First-principles data

compound  symmetry  case  theory  remark  result  experiment
Na2ThF6  P-62m  (10-10) surface, 20.7 Å film  HSE06  -  calculated minimum vertical band gap 8.658 eV  -
beta-trisilicon tetranitride  P6₃/m  (0001) slab, 7.3-Å-thick slab  HSE06@PBE  -  ionization potential 6.68 eV  -
BaPtSi3  I4mm  Ir substituting for Pt, 1 in 5  r2SCAN  -  DOS within ~0.4 eV of EF 0.300 states/eV per atom  -
HfPtS₄  P2/m  free-standing 2D crystal, 1-layer-thick film  HSE06@PBE  doubtful: the cell's symmetry or starting geometry may have kept it from a lower structure  electron affinity χ 4.95 eV  -
AlGa₂As₃  Cm  -  GFN1-xTB (tight binding)  -  bulk modulus 59 GPa  -
SiSn  P-6m2  -  PBE  doubtful: the gap is so narrow that the bands may be crossed or inverted  calculated minimum vertical band gap 0.070 eV  -
ScFe₂  Fd3̄m  tantalum atom occupying a scandium lattice site, 1 of 8 replaced  PBEsol  -  energy of substitution 0.23 eV  -
SnSi3  R3m  As substituting for Si (next to 3 Si and 1 Sn), under +3% of biaxial strain in the (0001) plane ({111} on the underlying cubic axes), 1 in 21  PBEsol  -  a-axis lattice constant 4.156 Å; cell parameter along the c axis 19.54 Å; average distance from the impurity site to the 4 nearest atoms 2.620 Å; volume change per atom -0.270 %  -
MgGa₂GeN₄  I4̄  neutral germanium-on-gallium antisite defect (site 1 of 2), 40-site supercell, all Δμ = 0 relative to the elemental phases  PBEsol  -  defect formation energy 1.99 eV  -
WC-type NbN  P-6m2  S substituting for N, 1 in 18  PBEsol  -  energy of substitution 2.12 eV  -
InGa₂Al₃P₆  P31m  -  PBE  -  formation energy per atom -0.48 eV/atom  -
ReMoO6  P4mm  Ta substituting for Mo, 1 in 4  PBE  doubtful  energy of substitution -2.45 eV  -
proustite silver orthothioarsenite  -  antimony atom occupying an arsenic lattice site, 1 of 4 replaced  HSE06@PBE  -  calculated maximum gap around the Fermi energy 1.587 eV; calculated HOMO-LUMO gap 1.587 eV  undoped Ag3AsS3 (proustite, R3c): band gap 1.85 eV (powder, diffuse reflectance spectroscopy)
Pt  Fm-3m  neutral H interstitial, 27-atom cell, from the pure elements  vdW-DF-cx  doubtful: it includes the strain energy of another functional's geometry  defect formation energy 0.56 eV  -
diamond cubic elemental silicon  Fd3̄m  (001) slab, H-terminated 16.3 Å slab  HSE06@PBE  -  calculated minimum vertical band gap 1.520 eV  bulk Si (Fd-3m): smallest direct gap 3.4 eV (298 K, at Γ)
4H-cadmium diiodide  -  free-standing 2D crystal, 3L  PBE+D3(BJ)  -  hole effective mass (harmonic mean over directions) 0.622 m_0  -